GGA-PBEsol gives ScMgGe (P63/mmc, no. 194) an E_f of -0.51 eV/atom.
PET-OMat-S (machine-learned potential) gives V3S2 (R32) an E_f of -0.47 eV/atom.
GGA-PBE predicts that Zr2AlN MAX phase (remark: doubtful: it includes the strain energy of another functional's geometry) has an E_f of -1.21 eV/atom.
GGA-PBE gives NbMoN2 (Pmm2, no. 25) (remark: doubtful: it includes the strain energy of another functional's geometry) an E_f of -0.75 eV/atom.
MACE-MPA-0 (machine-learned potential) predicts that CoAgAl3 (P3m1, no. 156) has an E_f of -0.26 eV/atom.
In the lab, AuCu (P4/mmm) shows a formation enthalpy of -18 kJ/mol (at 320 K, by liquid tin solution calorimetry). r²SCAN predicts that L10 AuCu has an E_f of -0.06 eV/atom.
DFT-LDA predicts that CaSr2Bi2 (P-3m1, no. 164) has an E_f of -0.96 eV/atom.
r²SCAN gives Ti3ZrN4 (P-6m2) an E_f of -1.79 eV/atom.